Calculated properties

BaRh2Sn(10-10) surface (P6_3/mmc), slab thickness = 11.8 Å; r2SCAN+SOC; electronic density of states near the Fermi level (within about 0.2 eV): 0.727 states/eV per atom
PbGe5Se6 (P-62m); r2SCAN+rVV10; theoretical E_g: 0.0 eV
Sr3InO (Pm-3m), Ga(In) defect, site fraction 1/8; GGA-PBEsol; ΔE_sub: 0.4 eV
Y3Rh2Au3(10-10) surface (P-62m), slab thickness = 12.3 Å; r²SCAN; theoretical E_g: 0.0 eV
BaCo2S3 (Cmcm), Br(S) defect (4-fold site), site fraction 1/12; HSE (remark: doubtful: it includes the strain energy of another functional's geometry); ΔE_sub: -1.0 eV
InCrGaF6 (C2), neutral Ga(i) defect, 27-atom supercell; DD-RSH-CAM; theoretical largest spacing between adjacent energy levels near the Fermi level: 4.254 eV; theoretical energy gap between occupied and unoccupied states: 4.254 eV; total magnetic moment per cell: 11 μ_B; max. atomic spin moment m_s: 3.374 μ_B
Sr4Ir2CdIn3 (Cm); HSE12s; average volume per atom: 29 Å³/atom
Au7AgIn2Sn2 (C2/m), Ga(Sn) defect, site fraction 1/4; MS-PBEl (remark: doubtful: it includes the strain energy of another functional's geometry); ΔE_sub: 0.3 eV
HgZn2Te3 (Pm), Ga(Zn) defect (site 4 of 4), site fraction 1/8; MS-B86bl (remark: doubtful: it includes the strain energy of another functional's geometry); ΔE_sub: 0.9 eV
SrLa2SnO6(001) surface (P2_1/c), slab thickness = 12.0 Å; N12; IP: 4.8 eV
HfMoSb4(010) surface (Cm), slab thickness = 9.0 Å; rMGGAC; theoretical E_g: 0.0 eV
InGaN2 (Pm), Zn(In) defect (site 2 of 3), site fraction 1/6; HSE; ΔE_sub: 1.6 eV
NiAl5 (P4/mmm); GGA-PBEsol; average volume per atom: 15 Å³/atom
Sc3ZrSb2 (P-4m2); r²SCAN; electronic density of states near the Fermi level (within about 0.4 eV): 0.786 states/eV per atom
marcasite-type nickel diselenide(001) surface (Pnnm), slab thickness = 9.1 Å; SCAN+rVV10 (remark: doubtful: it includes the strain energy of another functional's geometry); surface energy σ: 0.7 J m-2
MnCoGe (Pnma); r²SCAN; spin polarization near the Fermi level: 15.92 %; max. atomic spin moment m_s: 3.571 μ_B [observed: ordered moment = 3.54 μB (for Mn, 1.2 K, neutron powder diffraction)]
K2HgTe2 (Ibam), Sb(Te) defect, site fraction 1/12; r2SCAN+rVV10; total magnetic moment per cell: 1 μ_B; max. atomic spin moment m_s: 0.398 μ_B
calcium zirconium oxide (R3c); GGA-PBEsol; average volume per atom: 13 Å³/atom [observed: CaZrO3 (Pm-3m): volume = 12.99 Å³/atom (diffraction)]
Hf2TiSi2 (P4/mbm), neutral Va(Ti) defect, 30-atom supercell; r²SCAN; electronic density of states near the Fermi level (within about 0.4 eV): 0.685 states/eV per atom
Cu3Al (P63/mmc); HSE; electronic density of states near the Fermi level (within about 0.4 eV): 0.243 states/eV per atom
Y5Rh2Pt (Fmmm); r²SCAN; electronic density of states near the Fermi level (within about 0.4 eV): 0.773 states/eV per atom
URuB4 (Cmmm), neutral Va(B) defect (site 2 of 3), 24-atom cell, μ_i = μ_i(pure element); r²SCAN (remark: doubtful); E_f: 1.5 eV
Ta4NbW11 (P-4m2); PBEsol+DMFT; largest paramagnetic-state d-shell local moment at long times: 0.054 μ_B; highest instantaneous on-site magnetic moment of the d electrons: 1.707 μ_B
InVO4 (I41/a); r²SCAN; bulk modulus B: 166 GPa [observed: InVO4 (CrVO4-type, Cmcm): bulk modulus = 69 GPa]